DFT results

formula & symmetry & system & lab value & theory & computed Eg [eV] \\
\hline
delafossite CuRhO2 & R-3m & - & optical gap = 1.9 eV (roughly, at an unstated temperature, by diffuse reflectance, on a powder) & HSE06 & 2.25 \\
gallium aluminum nitride (GaAlN2) & R3m & (0001)-plane biaxial strain: +1.6%, cell clamped out of plane & - & PBE0@PBE & 4.43 \\